{"formula": "CGGG (Ca3Ga2Ge3O12)", "sg": "Ia-3d", "xc": "r2SCANh", "calculated electronic band gap [eV]": 4.98}
{"formula": "(112)-oriented B33 ZrAl surface", "xc": "r2SCAN+rVV10", "surface energy γ [J/m²]": 2.08}
{"formula": "Nd5Mg2", "sg": "C2/c", "xc": "phonons alone in r2SCAN, at 300 K", "electron mean free path λ at 300 K (r2SCAN) [nm]": 0.8}
{"formula": "ThFe2Si2", "sg": "I4/mmm", "xc": "r2SCAN+rVV10", "E_form [eV atom⁻¹]": -0.55}
{"formula": "(31-1)-oriented GaSiO3 surface", "sg": "C2/c", "xc": "r2SCAN", "surface energy γ [J/m²]": 1.00}
{"formula": "(31-1)-oriented Fe2Ni3 surface", "sg": "C2/m", "xc": "r2SCAN", "electron work function [eV]": 4.91}
{"formula": "InAl2As3", "sg": "P3m1", "xc": "r2SCANh", "calculated lowest direct bandgap [eV]": 1.88, "calculated SOC-corrected band gap [eV]": 1.76, "density ρ [g cm⁻³]": 4.45, "energy above the convex hull of competing phases [meV/atom]": 25}
{"formula": "KAgSe", "sg": "P4/nmm", "xc": "r2SCAN", "bulk modulus K [GPa]": 30}
{"formula": "NaFe4Sb12", "sg": "Im-3", "xc": "r2SCAN", "net spin moment [μ_B/atom]": 0.00}
{"formula": "pyrochlore LHO", "xc": "r2SCAN+rVV10", "orientationally averaged coefficient of linear thermal expansion α_L at 300 K from fully quasiharmonic r²SCAN calculations [ppm/K]": 8.6, "fraction of the positive contribution to thermal expansion canceled by modes with negative Grüneisen parameters at 300 K (r2SCAN) [%]": 0.00, "measured": "linear thermal expansion coefficient = 8.76 10⁻⁶/K"}
{"formula": "Y2SbTe", "sg": "P4/mmm", "xc": "r2SCAN", "average volume per atom [A^3/atom]": 29.6}
{"formula": "Hf2MoAl3", "sg": "R-3m", "xc": "r2SCAN", "E_form [eV atom⁻¹]": -0.45}
{"formula": "KV3O7", "sg": "C2/m", "xc": "r2SCAN", "remark": "the magnetic order is undecided", "max. atomic moment [Bohr magnetons]": 0.65, "net magnetization [T]": 0.16, "energetic preference for ferromagnetism over the lowest-lying alternative ordering [meV per magnetic atom]": 0.0}
{"formula": "Mg3ZnTe4", "sg": "I-42m", "xc": "HSE06", "calculated lowest direct bandgap [eV]": 2.94}
{"formula": "SrLuCuS3", "sg": "Cmcm", "xc": "HSE06", "calculated lowest direct bandgap [eV]": 2.50, "calculated SOC-corrected band gap [eV]": 2.26}
{"formula": "Ba3P14", "sg": "P2_1/c", "xc": "AMSET without the carriers' screening of phonons (r2SCAN's bands fitted to HSE06's, with spin-orbit coupling)", "hole mobility at 900 K (AMSET) [cm²/Vs]": 0.0, "AMSET power factor S²σ at optimal hole doping at 900 K [μW/(cm K²)]": 1.3, "Seebeck coefficient calculated with AMSET at 900 K and a hole concentration of 10¹⁹ cm⁻³ [μV/K]": 564, "maximum p-type thermoelectric figure of merit at 900 K (assumed κ_L)": 0.11, "hole mobility μ_h at 900 K along the second-highest-mobility axis (AMSET) [cm²/Vs]": 0.0, "hole POP scattering rate at 900 K (undoped crystal) [per ps]": 958.7}
{"formula": "(001)-oriented HfTiSb surface", "sg": "I4/mmm", "xc": "r2SCAN", "surface energy γ [J/m²]": 1.44}
{"formula": "Bi2Te2S", "sg": "Pnma", "xc": "r2SCAN+rVV10", "average volume per atom [A^3/atom]": 31.2, "measured": "Bi2Te2S (R-3m): volume = 32.29 Å³/atom (diffraction)"}
{"formula": "scrutinyite-type tin(IV) oxide", "xc": "HSE06", "calculated lowest direct bandgap [eV]": 3.13, "calculated SOC-corrected band gap [eV]": 3.14, "measured": "SnO2 (Pbcn): band gap = 3.74 eV (film, optical transmission)"}
{"formula": "Ti5VC3", "sg": "C2/m", "xc": "r2SCAN", "density ρ [g cm⁻³]": 4.72, "energy above the convex hull of competing phases [meV/atom]": 58, "crystal binding energy relative to isolated atoms [eV atom⁻¹]": 6.36, "total DOS at the Fermi energy [per eV per atom]": 0.57}
{"formula": "YFeAl4", "sg": "P2_1/m", "xc": "r2SCAN", "net spin moment [μ_B/atom]": 0.00}
{"formula": "SnGe4Te4Se", "sg": "R3m", "case": "(11-20) surface", "xc": "r2SCAN+rVV10", "surface energy γ [J/m²]": 0.47}
{"formula": "SrAuGa", "sg": "Pnma", "xc": "r2SCAN", "density ρ [g cm⁻³]": 8.33, "energy above the convex hull of competing phases [meV/atom]": 25, "crystal binding energy relative to isolated atoms [eV atom⁻¹]": 3.39, "total DOS at the Fermi energy [per eV per atom]": 0.44}
{"formula": "Hf6NiSb2", "sg": "P-62m", "xc": "PBEsol", "phonon-limited resistivity along the most conductive direction at 300 K, including spin-orbit coupling [μΩ cm]": 17.91, "resistivity anisotropy ρ_max/ρ_min with SOC": 11.04, "ρ_ph(77 K) from Ziman's formula (SOC included) [μΩ cm]": 8.54, "phonon-limited TCR at 300 K with SOC [% per K]": 0.351, "electron transport lifetime τ_tr at 300 K (Drude model, SOC included) [fs]": 10.3, "ħω_p (PBEsol+SOC) [eV]": 3.23}